Within r2SCAN, Fe₃Pt₄Ga (space group Pmmm) is found to have a number of 4p electrons per gallium atom in filled states of 2.4 and a barycentre of the filled part of the Ga 4p band referenced to the Fermi energy of -4.74 eV. Rh₃CuIn₂ (space group P4/mmm) was studied in r2SCAN, where its dNN(Rh–Cu) equals 2.62 Å and its dNN(Rh–In) equals 2.72 Å. Within r2SCAN+rVV10 shifted to the HSE06 gap, BaSeS (space group Cccm) is found to have a refractive index na at 589 nm of 2.84, a nb(589 nm) of 7.37 and a refractive index at 589 nm for light polarized along c of 2.23. Co₂Ge₃Se₃ (space group R-3) was studied in r2SCAN, where its B/G ratio equals 1.34, its P-wave velocity VP equals 5.65 km/s, its shear wave velocity equals 3.45 km/s, its average sound velocity equals 3.81 km/s, its Debye temperature equals 435 K and its κL,min equals 1.0 W/m-K. Within r2SCAN, ScZrFeGe₂ (space group C2/m) is found to have a G of 75.6 GPa, a Young's modulus E of 187 GPa, a Poisson's coefficient ν of 0.24, a D_calc of 6.48 g/cc, a bulk modulus of elasticity of 120 GPa and a universal elastic anisotropy index of 0.11. MnSb₄O₁₂ (space group P1) was studied in r2SCAN+U, where its formation energy per atom equals -1.53 eV per atom. Within r2SCAN, Bi₂SF₄ (space group P4₂/mnm) is found to have a slope of Eg versus pressure of -9.9 meV/GPa, a calculated change in band gap per unit volumetric strain of 1.06 eV, a calculated V(∂Eg^dir/∂V) of 0.60 eV and a bulk modulus of elasticity of 107 GPa. Experimentally, OsF6 (Pnma) has a volume of 14.16 Å³/atom (diffraction). OsF6 (space group Pnma) was studied in r2SCAN+rVV10, where its volume equals 13.2 Å³/atom.